Benchmark for HfTe4Cl6 (P-1)

Volume. Measurements give 30.88 Å³/atom (diffraction). Calculations give 30.49 Å³/atom with r2SCAN+rVV10, 31.26 Å³/atom with r2SCAN+D4 and 30.49 Å³/atom with rev-vdW-DF2.